We ran G0W0 from HSE06 on Co3F8 in #12 (start: HSE06) and found that its G₀W₀(HSE06) fundamental gap is 3.68 eV, its spin-conserving Eg^dir (G0W0/HSE06) is 4.86 eV, its spin splitting of the conduction band edge (HSE06+G0W0) is 3.46 eV and its splitting between majority- and minority-spin valence band edges in HSE06-based G0W0 is 1.18 eV.
When PtGeS in #146 is calculated with HSE06, the computed smallest valence-to-conduction band separation at the same k-point is 2.03 eV.
We ran r2SCAN on Pd2Ni3SrSb3 in #63 and found that its crystal density is 8.14 g/cm^3, its cohesive energy is 3.98 eV/atom and its density of states at the Fermi energy is 0.53 per eV per atom.
We ran r2SCAN on Rb2Ti4O9 in P-1 (no spin) and found that its V/N is 17.1 Å³/atom.
When rock-salt CaTe (start: HSE06) is calculated with G0W0 from HSE06, the minimum direct G0W0 band gap (HSE06 starting point) is 4.43 eV and the minimum direct gap minus fundamental gap (G0W0 on HSE06) is 1.22 eV.
When MnBi2O6 in #136 is calculated with r2SCAN+U, the crystal density is 8.05 g/cm^3 and the density of states at the Fermi energy is 0.156 per eV per atom.
When Sr2PCl in #141 is calculated with r2SCAN, the E_form is -1.96 eV/atom.
When PdMgSi2S6 in #12 is calculated with optB86b-vdW, the net spin moment is 0.00 Bohr magnetons per atom.
When EuCe2O4 in #227 is calculated with r2SCAN, the maximum on-site magnetic moment is 6.63 μ_B, the saturation magnetic polarisation Js is 0.81 T and the min(E_non-FM) − EFM is 5 meV per magnetic atom.
We ran HSE06 on K2CdSe2O6 in #166 and found that its E_form is -1.29 eV/atom.
We ran PBE on double perovskite Ca2NaIO6 and found that its net spin moment is 0.00 Bohr magnetons per atom.
We ran r2SCAN on CsYF3 in Pm-3m and found that its V/N is 19.6 Å³/atom.
When rammelsbergite (NiAs2) is calculated with PBE, the bulk modulus B is 114 GPa.
We ran HSE06 on K2B2S3O13 in #1 and found that its computed smallest valence-to-conduction band separation at the same k-point is 7.88 eV.
We ran r2SCAN+rVV10 on AlGeSe in #164 and found that its crystal density is 4.09 g/cm^3, its energy above the convex hull of competing phases is 11 meV atom⁻¹ and its cohesive energy is 4.08 eV/atom.
When ZrNCl in #166 is calculated with G0W0 with the Bethe-Salpeter equation (from r2SCAN) (remark: estimated for the indirect exciton, with the direct one at 2.86 eV), the computed optical bandgap at the G0W0/BSE level is 2.53 eV. Experimentally, it has a band gap of 2.5 eV.
When VTaO5 in #62 is calculated with r2SCAN+U, the shear elastic modulus is 47.5 GPa and the E is 126 GPa.
We ran PBEsol against the same mixture on BiPbPd3S2 in #166 (compare: mixture) and found that its formation energy with respect to competing phases (PBEsol) is 10 meV atom⁻¹.
When Li2ZnGeS4 in Pc is calculated with HSE06, the computed electronic band gap is 3.89 eV. In experiments on it, the band gap is 3.49 eV (β, monoclinic).
We ran PBE on IrGeBi3Br2 in #8 and found that its net spin moment is 0.00 Bohr magnetons per atom.
When Mg3Ni2Si in Fd-3m is calculated with r2SCAN, the crystal density is 4.09 g/cm^3, the energy above the convex hull of competing phases is -26 meV atom⁻¹, the cohesive energy is 3.55 eV/atom and the density of states at the Fermi energy is 0.43 per eV per atom.
When Ga2Si9O20 in #82 is calculated with r2SCAN, the E_form is -2.77 eV/atom.
When Y3Mg2CoSi3 in Amm2 is calculated with r2SCAN, the bulk modulus B is 83 GPa.
When inverse spinel NiFe2O4 in Imma is calculated with PBE, the maximum on-site magnetic moment is 3.53 μ_B, the saturation magnetic polarisation Js is 0.32 T and the magnitude of the spin polarisation P at the Fermi energy is 1 %. When NiFe2O4 (Fd-3m) is measured, the ordered moment is 4.73 μB (for Fe, octahedral site, neutron diffraction). When NiFe2O4 (spinel, Fd-3m) is measured, the saturation magnetisation is 0.339 T (290 K).
We ran r2SCAN on MgLiP in #186 and found that its net spin moment is 0.00 Bohr magnetons per atom.
When Zn2P2S6 in #12 is calculated with r2SCAN+D4, the V/N is 19.9 Å³/atom.
When K2PdH6 in Fm-3m (start: HSE06) is calculated with derived from G0W0 from HSE06, the ΔEg (G₀W₀ − HSE06) is 1.87 eV.
We ran HSEsol on CaCu2TeBr2 in P-3m1 and found that its computed electronic band gap is 0.00 eV.
When Bi3Rh in #62 is calculated with HSE06, the computed electronic band gap is 0.00 eV. As measured, it has a band gap of 0 eV (NiB3 type, orthorhombic, a metal, no gap).
We ran HSE06 on Ga2TlKRb in #139 and found that its computed smallest valence-to-conduction band separation at the same k-point is 0.71 eV.
When K9Te in #129 is calculated with r2SCAN, the computed electronic band gap is 0.00 eV.
When BiTlF4 in #26 is calculated with optB86b-vdW, the crystal density is 8.04 g/cm^3 and the energy above the convex hull of competing phases is 42 meV atom⁻¹.